1. C6H4B2N2SeCl6 (C2/c): r²SCAN+rVV10 volume 15.7 Å^3/atom; vs measured: volume 16.10 Å³/atom (296 K, diffraction)
2. Gd7Sc8OsO16 (No. 160): r²SCAN volume 16.8 Å^3/atom
3. Ca3SiO5 (No. 186): r²SCAN volume 13.6 Å^3/atom; vs measured: Ca3SiO5 (Cm): volume 13.36 Å³/atom (diffraction)
4. CrGe8As7Te20 (Cm): r²SCAN+rVV10 volume 27.3 Å^3/atom
5. Ba3Ti2O7 (No. 42): r²SCAN volume 14.4 Å^3/atom
6. AgZn2AlSe4 (No. 82): r²SCAN volume 23.6 Å^3/atom
7. ZrW2O8 (C2/c): r²SCAN volume 12.9 Å^3/atom; vs measured: ZrW2O8 (P213): volume 17.44 Å³/atom (diffraction)
8. Ni2PtB (Cmcm): r²SCAN volume 10.4 Å^3/atom
9. Os3Ge (No. 123): r²SCAN volume 13.9 Å^3/atom
10. Zn3In2Te6 (No. 5): r²SCAN+rVV10 volume 31.5 Å^3/atom
11. La4Rh7Bi6 (Im-3m): r²SCAN volume 22.6 Å^3/atom
12. hexagonal BaTiO3 (No. 194): r²SCAN volume 13.2 Å^3/atom; vs measured: volume 13.21 Å³/atom (296 K, diffraction)
13. Co47Ga16Sb (No. 42): r²SCAN volume 11.6 Å^3/atom
14. Ba3Ru2O9 (No. 166): r²SCAN+U volume 13.8 Å^3/atom
15. NiPtSi2 (No. 26): r²SCAN volume 13.4 Å^3/atom
16. Ca3Pd2 (No. 148): PBEsol volume 25.0 Å^3/atom
17. ordered Hg0.75Cd0.25Te (No. 215): r²SCANh volume 35.1 Å^3/atom
18. NaBa3BiO6 (No. 167): r²SCAN volume 17.3 Å^3/atom
19. Ca7ZnV8O16 (No. 12): r²SCAN volume 11.3 Å^3/atom
20. Sn5Te7 (C2/m): r²SCAN+rVV10 volume 32.5 Å^3/atom
21. CaMo2O4 (No. 227): r²SCAN+U+rVV10 volume 13.5 Å^3/atom
22. AgSbTe (C2/m): r²SCAN+rVV10 volume 27.9 Å^3/atom
23. AgPSe (Pnma): r²SCAN+rVV10 volume 22.4 Å^3/atom
24. ordered Ag2Te0.5S2.5 (No. 87): r²SCAN volume 19.4 Å^3/atom